{"compound": "Pb2Cd2S3Te", "space_group": "Cm, no. 8", "system": "+1.6% uniaxial strain along [010], other dimensions held", "method": "hybrid DFT (HSE06)", "remark": "doubtful: the k-points may have missed a band edge, or a crossing of bands", "computed band gap [eV]": 1.34}
{"compound": "BaCaAuSb", "space_group": "F-43m, no. 216", "method": "PET-OMAD-S (machine-learned potential)", "shear modulus (Hill average) [GPa]": 11.78, "Young's modulus (Hill average) [GPa]": 32.26, "elastic constant C11 [GPa]": 79.40, "elastic constant C12 [GPa]": 22.16, "elastic constant C44 [GPa]": 5.86, "Poisson's ratio (Hill average)": 0.370}
{"compound": "iridium(IV) oxide (IrO2)", "space_group": "Pa-3, no. 205", "method": "r2SCAN+rVV10", "density of states within about 0.4 eV of the Fermi level [states/eV per atom]": 0.617}
{"compound": "trirutile MgBi2O6", "system": "+1% biaxial strain in the (001) plane", "method": "PET-OMat-S (machine-learned potential)", "volume [Å³/atom]": 13.6}
{"compound": "AuRhO2", "space_group": "P6_3/mmc, no. 194", "method": "hybrid DFT (HSE06)", "computed band gap [eV]": 1.72}
{"compound": "CsAcOSe", "space_group": "R3m, no. 160", "method": "AM05", "hole mass (harmonic mean over directions) [m_e]": 0.999}
{"compound": "ordered AlP0.5Sb0.5", "space_group": "Pmc2_1, no. 26", "system": "+1.2% uniaxial strain along [001]", "method": "DFT (LDA)", "energy relative to the unstrained cell [meV/atom]": 1.358, "uniaxial stress, positive in tension [GPa]": 1.520}
{"compound": "InAl2PAs2", "space_group": "Immm, no. 71", "system": "on the lattice of GaAl2PAs2", "method": "DFT (PBEsol)", "density of states within about 0.2 eV of the Fermi level [states/eV per atom]": 0.348}
{"compound": "InPO4", "space_group": "Cmmm", "system": "+1.8% shear strain between [010] and [100]", "method": "hybrid DFT (HSE06)", "computed smallest direct gap [eV]": 3.137, "energy relative to the unstrained cell [meV/atom]": 0.509, "shear stress [GPa]": 0.906}
{"compound": "ordered SrI0.5Br1.5", "space_group": "P-4m2, no. 115", "system": "on the lattice of Ba2IBr3", "method": "HSE06+BSE", "refractive index at 589 nm with excitons": 2.013}
{"compound": "K2MgGeS4", "space_group": "I-42m, no. 121", "method": "DFT (PBEsol)", "elastic constant C33 [GPa]": 93.12, "elastic constant C44 [GPa]": 11.37, "Poisson's ratio (Hill average)": 0.264, "longitudinal speed of sound in a polycrystal [km/s]": 4.237, "transverse speed of sound in a polycrystal [km/s]": 2.400, "elastic Debye temperature [K]": 278.6}
{"compound": "RbCsAg3AuAs2", "space_group": "Cm, no. 8", "method": "DFT (r2SCAN)", "mean distance from the As site to its 4 nearest neighbours [Å]": 2.474}
{"compound": "Ag2HgZrS2TeSe", "space_group": "P1, no. 1", "method": "hybrid DFT (HSE06)", "computed smallest direct gap [eV]": 1.382, "hole mass (harmonic mean over directions) [m_e]": 0.729}
{"compound": "In2GaAsBi2", "space_group": "I-4m2, no. 119", "method": "PET-MAD-S 1.6 (machine-learned potential)", "volume [Å³/atom]": 32.8}
{"compound": "mercury monoxide (HgO)", "space_group": "P3_221, no. 154", "method": "MACE-MPA-0+D3(BJ) (machine-learned potential)", "volume [Å³/atom]": 16.8, "expt.": "HgO (Imm2): volume = 16.13 Å³/atom (diffraction)"}
{"compound": "Pb4Se3S", "space_group": "Pm-3m", "method": "r2SCAN+SOC", "remark": "doubtful: it includes the strain energy of another functional's geometry", "energy of mixing from PbSe and PbS in the Fm-3m structure [meV/atom]": 9.262}